Calculated properties

Ru$_{2}$Co$_{2}$NiSi$_{10}$ in R3m, No. 160 (+3% biaxial strain in the (0001) plane) was studied in DFT-PBEsol, where its average DOS within approximately ±0.4 eV of the Fermi level equals 0.408 states/eV per atom, its E(ε) − E(0) equals 19.71 meV per atom and its average in-plane stress (tensile positive) equals 6.869 GPa.
Within rev-vdW-DF2, ZnSnPAs in Pmm2, No. 25 (-0.5% uniaxial strain along [010]) is found to have a computed bandgap of 0.00 eV.
Within PET-OMat-S (machine-learned potential), barium monogermanide in Cmcm, No. 63 (+1% uniaxial strain along [001]) is found to have a cell volume per atom of 34.3 Å3/atom. As measured, unstrained BaGe (Cmcm) has a volume of 32.45 Å³/atom (diffraction).
ReMo$_{3}$S$_{8}$ in P$\bar{6}$m2, No. 187 was studied in PBE+D3(BJ), where its E$_{form}$ equals -0.86 eV/atom.
NaVO$_{2}$S in P4/mmm, No. 123 (on the lattice of NaTaO2S) was studied in DFT-PBEsol, where its lowest zone-center optical phonon frequency (negative if imaginary) equals -580.6 cm^-1.
Within DFT-PBEsol, PtFeNi$_{2}$ in Pmmm, No. 47 (remark: not the ground state) is found to have a net magnetic moment μ of 0.00 μB per atom.
Within RPBE, α-bismuth ferrite (-3% biaxial strain in the (0001) plane) (remark: not the ground state) is found to have a net magnetic moment μ of 0.68 μB per atom. In the lab, BiFeO3 (perovskite) shows a saturation moment per atom of 0.01 μB (in a saturating field, 5 K, weak ferromagnetism of canted antiferromagnet, epitaxial film, SQUID magnetometry).
Ti$_{2}$Pd$_{3}$ in Cmcm, No. 63 (+3.6% shear strain between [010] and [001]) was studied in DFT-PBE, where its average DOS within approximately ±0.2 eV of the Fermi level equals 0.821 states/eV per atom.
3R-tungsten disulfide in R3m, No. 160 (-2% biaxial strain in the (10-10) plane) was studied in GW (G0W0@PBE), where its computed lowest direct band-gap energy E$_{dir}$ equals 2.464 eV. In experiments on unstrained WS2 (3R, R3m), the smallest direct gap is 2.06 eV (77 K, A exciton transition energy, exciton binding not added).
cubic BTO in Pm$\bar{3}$m, No. 221 was studied in GW (G0W0@LDA), where its computed bandgap equals 3.14 eV. Experiment gives it a band gap of 3.41 eV (thermal gap from high-temperature equilibrium conductivity (above 600 C), conductivity minimum vs PO2).
Within GW (G0W0@PBE), KNaLi$_{2}$Se$_{2}$ in P4mm, No. 99 (-2% biaxial strain in the (001) plane) is found to have a computed lowest direct band-gap energy E$_{dir}$ of 3.622 eV.
Within GW (G0W0@PBE), Cu2InAlO4 in P-3m1 (on the lattice of Cu2GaAlO4) is found to have a computed lowest direct band-gap energy E$_{dir}$ of 2.950 eV.
TiWO$_{5}$ in Pmc2$_{1}$, No. 26 was studied in DFT-PBEsol, where its cell volume per atom equals 16.0 Å3/atom.
Within r²SCAN+rVV10, Ba$_{3}$Ti$_{2}$PbO$_{9}$ in Cmmm, No. 65 is found to have a m$_{e}$* of 0.47 m₀.
Within DFT (LDA), an isolated sheet of GeTaVS$_{6}$ (+1.5% uniaxial strain in its plane, at right angles to a shortest lattice vector) (remark: doubtful: the gap is so narrow that the bands may be inverted) is found to have a harmonic mean of the directional hole effective masses of 0.590 m₀.
alpha-alane (AlH$_{3}$) (+1% uniaxial strain along [0001]) was studied in PET-OMAD-S (machine-learned potential), where its cell volume per atom equals 8.1 Å3/atom. In experiments on unstrained AlH3 (Pnnm), the volume is 9.52 Å³/atom (293 K, diffraction).
NbWMo$_{2}$Se$_{8}$ in P3m1, No. 156 was studied in LAK, where its average DOS within approximately ±0.4 eV of the Fermi level equals 0.200 states/eV per atom.
FeCoNi in I4mm was studied in DFT-r2SCAN, where its net magnetic moment μ equals 1.76 μB per atom. In the lab, Fe0.3333Co0.3333Ni0.3333 (alloy, Fm-3m) shows a saturation moment per atom of 1.7 μB (5 K, SQUID magnetometry).
Within DFT-PBE, rock-salt erbium monosulfide (+2.4% uniaxial strain along [001], other dimensions held) (remark: not the ground state) is found to have an average nearest-neighbor distance ⟨d$_{NN}$⟩ of 2.785 Å, a shortest S–neighbor distance in the first coordination shell of 2.785 Å and a first-shell S bond distance (max.) of 2.852 Å.
Within DFT (LDA), MgCdZn2O4 in P3m1 is found to have a harmonic mean of the directional hole effective masses of 0.377 m₀.
Within DFT-r2SCAN, In3GaO6 in R3 is found to have a computed bandgap of 1.73 eV.
Within MACE-MPA-0 (machine-learned potential), ScBa$_{2}$TaO$_{6}$ in P4/mmm, No. 123 (P4/mmm order with 67% unlike pairs) is found to have a G$_{H}$ of 91.72 GPa, a polycrystalline Young's modulus (Hill) of 227.0 GPa, a max. Γ phonon freq. (computed cell) of 776.4 cm^-1, a total energy with respect to the Pmm2-ordered phase of -28.69 meV per atom, an isotropic Poisson ratio (VRH) of 0.237 and a longitudinal acoustic velocity (polycrystalline average) of 6.227 km/s.
Within DFT-r2SCAN, scandia in Pna2$_{1}$, No. 33 is found to have a computed bandgap of 4.74 eV. Experimentally, Sc2O3 (Ia-3) has a band gap of 6.3 eV.
In2Ga3AlN6 in Cm (+2.4% biaxial strain in the (100) plane) was studied in DFT-PBE, where its harmonic mean of the directional hole effective masses equals 0.296 m₀, its E(ε) − E(0) equals 12.39 meV per atom and its average in-plane stress (tensile positive) equals 6.305 GPa.
Within DFT-PBE, AlCuO$_{2}$ in P6$_{3}$/mmc, No. 194 (on the lattice of ScCuO2) is found to have an average nearest-neighbor distance ⟨d$_{NN}$⟩ of 1.975 Å and a mean bond length between the Al site and its 6 nearest neighbours of 2.094 Å.
Within DFT-r2SCAN, ZnInAlO4 in R3m is found to have a lowest zone-center optical phonon frequency (negative if imaginary) of 96.42 cm^-1.
Within PBE+D3, InAlP2 in Pmc21 (remark: doubtful: it includes the strain energy of another functional's geometry) is found to have an E$_{form}$ of -0.76 eV/atom.
Within PBE+U, CaPbV$_{2}$O$_{6}$ in Amm2, No. 38 is found to have a net magnetic moment μ of 0.00 μB per atom.
Within LAK, zinc-blende SiGe is found to have a computed lowest direct band-gap energy E$_{dir}$ of 2.247 eV.
Li2MoO4 in Fd-3m was studied in DFT-PBE, where its computed lowest direct band-gap energy E$_{dir}$ equals 3.750 eV.
iridium monosilicide in P2$_{1}$3, No. 198 (on the lattice of NiSi) was studied in DFT-PBEsol (remark: doubtful), where its average DOS within approximately ±0.2 eV of the Fermi level equals 0.064 states/eV per atom.
Cd$_{5}$S$_{2}$Se$_{2}$Te in R$\bar{3}$m, No. 166 was studied in PW91 (remark: doubtful: it includes the strain energy of another functional's geometry), where its E$_{form}$ equals -0.51 eV/atom.